With DFT (r2SCAN), we obtain for AgAlTe2 (silver aluminum telluride) [Cm, no. 8] a cell volume per atom of 31.2 Å³/atom. As measured, AgAlTe2 (I-42d) has a volume of 29.31 Å³/atom (diffraction).
Calculations on Ti3VC2N2 [R-3m, no. 166] with DFT (r2SCAN) yield an electronic density of states near the Fermi level (within about 0.2 eV) of 0.398 states/eV per atom.
Calculations on ordered HfS1.5Se0.5 [Cm, no. 8] with optB86b-vdW (remark: doubtful: it includes the strain energy of another functional's geometry) yield an E_f of -1.20 eV/atom.
With DFT (PBEsol), we obtain for La4SSe5 [Immm] (remark: doubtful) a hole effective mass (harmonic mean over directions) of 0.698 m_0.
With hybrid DFT (HSE06), we obtain for TeSe3O [P1] (+3% biaxial strain in the (001) plane) a calculated band-gap energy of 1.82 eV.
With DFT (PBEsol), we obtain for AgBGeO4 [I-4, no. 82] a conduction-band effective mass of 0.38 m_0.
Calculations on SrAu4As4 [I4/m, no. 87] with PET-MAD-S 1.6 (machine-learned potential) yield an E_f of -0.32 eV/atom.
With PET-OMat-S (machine-learned potential), we obtain for WRuCo [P63/mmc, no. 194] (remark: without LO-TO splitting) a highest-frequency Γ mode without LO–TO splitting of 265 cm^-1.
Calculations on LiMgFeO3 [Imm2, no. 44] ([001] axis strained uniaxially by +1.5%) with PBEsol+DMFT yield a maximum dynamically screened moment of a d shell in the paramagnetic state of 4.704 μ_B and a largest unscreened (instantaneous) d-shell local moment of 4.730 μ_B.
Calculations on α-Bi2SeO5 [Aem2] (+5.4% shear strain between [001] and [100]) with HSE06+D3(BJ) yield a calculated band-gap energy of 4.10 eV.
With DFT (r2SCAN), we obtain for monoclinic gallium(III) selenide a calculated smallest direct gap of 1.597 eV. As measured, Ga2Se3 (Cc) has a band gap of 1.98 eV (β, 300 K, electrical).
With MACE-MPA-0+D3(BJ) (machine-learned potential), we obtain for SiP2O6F2 [P-3, no. 147] (biaxially strained by -0.75% in the (0001) plane) a cell volume per atom of 12.3 Å³/atom.
Calculations on Ir2RhAl4 [R-3m, no. 166] with PET-OMat-S (machine-learned potential) yield a lowest zone-center optical phonon frequency (negative if imaginary) of 93.13 cm^-1.
Calculations on Ba2Ir3Pt [C2/m, no. 12] with PET-OMat-S (machine-learned potential) yield a cell volume per atom of 21.2 Å³/atom.
Calculations on Y2Ni3 [Cmce, no. 64] with hybrid DFT (HSE06) yield an E_f of -0.38 eV/atom.
With r²SCAN+rVV10, we obtain for VInF3 [Pm-3m, no. 221] a conduction-band effective mass of 0.41 m_0.